How well do first-principles methods describe α-SnF2 (C2/c)?

Shear modulus
- calculated, r²SCAN: 13.1 GPa
- expt.: 12.06 GPa (monoclinic, single crystal, 293 K, Hill average of single-crystal constants, ultrasonic pulse)

Formation energy
- calculated, r²SCAN: -2.402 eV/atom
- calculated, r2SCAN+rVV10: -2.451 eV/atom
- expt.: -672.1 kJ/mol, or -2.322 eV per atom (formation enthalpy, at 298 K, by solution calorimetry)